Cd₃Bi₂S₂Cl₈ (space group C2/m) / PBE+D3 / average volume per atom: 26.8 Å³ per atom
K₂ReF₄Cl₂ (space group P4/mmm), at 1.5 GPa / SevenNet-l3i5 (machine-learned potential) / average volume per atom: 20.2 Å³ per atom
Li₂ZrN₂ (space group P3̄m1) / GGA-PBE / average volume per atom: 10.2 Å³ per atom
L10 PtNi (space group P4/mmm), at 8 GPa / WC / average volume per atom: 12.5 Å³ per atom
ZrSiO₄ (space group I4₁/amd), -0.75% uniaxial strain along [001] / PET-OMat-S (machine-learned potential) / average volume per atom: 11.2 Å³ per atom [experiment: unstrained ZrSiO4 (I41/amd): volume = 10.94 Å³/atom (diffraction)]
Ge₂SiN₄ (space group R3m) / GGA-PBEsol / average volume per atom: 9.4 Å³ per atom
HfTiN (space group Cmmm), +3% biaxial strain in the (001) plane / GGA-PBEsol / average volume per atom: 14.2 Å³ per atom
Sr2NbTiO6 (space group P4/mmm), -0.8% uniaxial strain along [001] / GGA-PBE / average volume per atom: 12.8 Å³ per atom
TaSi (space group Pnma) / r2SCAN meta-GGA / average volume per atom: 15.2 Å³ per atom
Sc₂PBr (space group P4/mmm) / GGA-PBEsol / average volume per atom: 18.0 Å³ per atom
TiNbN2 (space group C2/m), -1.5% uniaxial strain along [010] / AM05 / average volume per atom: 9.9 Å³ per atom
GaVC₂ (space group P3m1), +2% biaxial strain in the (0001) plane / GGA-PBE / average volume per atom: 12.8 Å³ per atom